{"compound": "NiCuAl", "space_group": "Imma", "system": "at 4.5 GPa", "method": "DFT-PBEsol", "V/N [Å^3/atom]": 11.9}
{"compound": "C₇H₁₀N₂O₂", "space_group": "P1̄, No. 2", "method": "HSE06+D3(BJ)", "calculated direct band gap [eV]": 5.938}
{"compound": "PtCo4Ni3", "space_group": "Pmm2", "method": "HISS", "remark": "doubtful: the cells may be in different spin or electronic states, so their differences needn't come from the stated change", "density of electronic states g(E) within roughly 0.2 eV on either side of the Fermi level [states/eV per atom]": 0.274, "spin polarization around the Fermi energy [%]": -23.18, "largest on-site spin moment [μ_B]": 2.291}
{"compound": "TaSn₂SSe₅", "space_group": "P3m1, No. 156", "method": "r²SCAN+D3(BJ)", "unit-cell parameter a [angstrom]": 3.691, "c lattice constant [angstrom]": 18.51, "theoretical density [g/cm^3]": 6.428, "mean NN distance [angstrom]": 2.641, "minimum first-shell distance around Sn [angstrom]": 2.585, "longest Sn bond length in the first coordination shell [angstrom]": 2.677}
{"compound": "Bi₂CN₂O₂", "space_group": "P3̄m1, No. 164", "system": "-2.4% biaxial strain in the (10-10) plane", "method": "hybrid DFT (HSE06)", "calculated E_gap [eV]": 2.76}
{"compound": "Sc₄CoCu₃", "space_group": "P4/mmm, No. 123", "method": "hybrid DFT (HSE06)", "remark": "doubtful", "largest on-site spin moment [μ_B]": 1.568}
{"compound": "Zr4Ti2NbBi", "space_group": "Amm2", "method": "DFT (r2SCAN)", "V/N [Å^3/atom]": 21.2}
{"compound": "potassium gold(III) chloride (KAuCl₄)", "space_group": "C2/c, No. 15", "method": "SCAN+rVV10", "hole effective mass (harmonic mean over directions) [mₑ]": 2.362}
{"compound": "KHg₄Bi₃", "space_group": "P4/mmm, No. 123", "method": "hybrid DFT (HSE06)", "remark": "doubtful: it includes the strain energy of another functional's geometry", "ΔH_f [eV/atom]": -0.08}
{"compound": "Sc₂CoCGe", "space_group": "C2/m, No. 12", "method": "DFT-PBEsol", "V/N [Å^3/atom]": 13.7}
{"compound": "C₄H₁₀F₄GeS₂", "space_group": "P2₁/c, No. 14", "system": "at 1.5 GPa", "method": "MS0", "calculated direct band gap [eV]": 5.207}
{"compound": "Ag₃Cd₂AsO₆", "space_group": "C2/m, No. 12", "method": "HSE12s", "calculated E_gap [eV]": 1.58}
{"compound": "BaMgSbH", "space_group": "P4/nmm, No. 129", "method": "SCAN+rVV10", "calculated E_gap [eV]": 1.11}
{"compound": "Ba₂AuO₂Br", "space_group": "R3̄m, No. 166", "method": "DFT-PBEsol", "V/N [Å^3/atom]": 26.6}
{"compound": "Y₅Lu₃Sb₈", "space_group": "R3̄m, No. 166", "method": "MACE-MPA-0 (machine-learned potential)", "remark": "without LO-TO splitting", "highest phonon wavenumber at q = 0 (without LO–TO splitting) [cm⁻¹]": 169}
{"compound": "Mn₂Co₄SiGe", "space_group": "P4/mmm, No. 123", "system": "-2% biaxial strain in the (001) plane", "method": "DFT (r2SCAN)", "out-of-plane strain normal to (001) [%]": 2.297}
{"compound": "ZnMn2SnO6", "space_group": "R3", "system": "spins alternating (0001) planes", "method": "hybrid DFT (HSE06)", "largest on-site spin moment [μ_B]": 4.528}
{"compound": "TiNbMn₄", "space_group": "P3̄m1, No. 164", "method": "MVS", "density of electronic states g(E) within roughly 0.4 eV on either side of the Fermi level [states/eV per atom]": 1.316}
{"compound": "Ni₈B₃C", "space_group": "P422, No. 89", "system": "+2.4% biaxial strain in the (110) plane, other dimensions held", "method": "MS-B86bl", "density of electronic states g(E) within roughly 0.4 eV on either side of the Fermi level [states/eV per atom]": 0.643}
{"compound": "Mg₂Au₃Ag₄", "space_group": "C2/m, No. 12", "system": "at 20 GPa", "method": "DFT (r2SCAN)", "V/N [Å^3/atom]": 15.2}
{"compound": "Gd2MoO6", "space_group": "I-42m", "system": "at 8 GPa", "method": "hybrid DFT (HSE06)", "calculated E_gap [eV]": 4.64, "measured": "Gd2MoO6 (C2/c) at ambient pressure: band gap 3.28 eV (powder, absorption edge from reflection spectrum)"}
{"compound": "In3AlP2Sb2", "space_group": "Amm2", "method": "PET-MAD-S 1.6+D3(BJ) (machine-learned potential)", "V/N [Å^3/atom]": 28.2}
{"compound": "carbon diselenide (CSe₂)", "space_group": "P4₂/mnm, No. 136", "method": "HISS", "electron effective mass m* [mₑ]": 1.19}
{"compound": "AlN", "space_group": "F-43m", "method": "DFT (r2SCAN)", "electron effective mass m* [mₑ]": 0.37}